DFT results

HSE06 gives Bi2CaO6Sn [R-3, #148] (biaxially strained by +1.5% in the (0001) plane, cell otherwise fixed) a calculated direct band gap of 4.149 eV.
PBEsol predicts that orthorhombic palladium monogermanide has a density of 9.387 g/cc, a mean distance to the closest neighbouring atom of 2.484 Å, an a of 5.711 Å, a b-axis length of 3.579 Å, a lattice constant c of 6.198 Å and an average distance from the Pd site to its 10 nearest neighbors of 2.720 Å. As measured, it has a = 5.8, b = 3.5 Å (powder, X-ray diffraction, on the paper's own axes).